Simulation summary

Compound, Symmetry, Case, experimental value, Functional, Remark, Average volume per atom [Å^3/atom]
MoWS4, "P-6m2, no. 187", biaxially strained by +1% in the (0001) plane, -, r2SCAN+rVV10, -, 18.4
Cd5S4Se, "I-4m2, no. 119", -, -, PET-OMAD-S (machine-learned potential), -, 25.4
BiTe, "R-3m, no. 166", biaxially strained by +1% in the (0001) plane, unstrained BiTe (P-3m1): volume = 33.89 Å³/atom (diffraction), MACE-MPA-0 (machine-learned potential), doubtful: it relaxed to a cell whose proportions differ from the given one's by over 8%, 34.3
Bi2NiCoIn2, "R3m, no. 160", -, -, PET-OMat-S (machine-learned potential), -, 22.1
Rh2Y, "Fd-3m, no. 227", biaxially strained by -1.5% in the (001) plane, unstrained Rh2Y (Fd-3m): volume = 17.29 Å³/atom (diffraction), CHGNet 0.3.0 (machine-learned potential), -, 17.9
Bi2SbTe3, "P-3m1, no. 164", biaxially strained by -2.4% in the (0001) plane, -, r²SCAN, -, 32.9
CoTiGe2, "P4/mmm, no. 123", -, -, PBE, -, 14.0
half-Heusler BiNiY, -, biaxially strained by -1.5% in the (001) plane, -, PBE, -, 22.2
TiCoNi3Si10, R3m, -, -, PET-OMat-S (machine-learned potential), -, 13.9
Ta2AsP, "Imm2, no. 44", -, -, PBE, -, 16.8
CdI2-type HfS2, -, -, -, PET-OMat-S+D3(BJ) (machine-learned potential), -, 21.5
Mn4Ho2Si5, "Ibam, no. 72", -, -, PBE, -, 14.6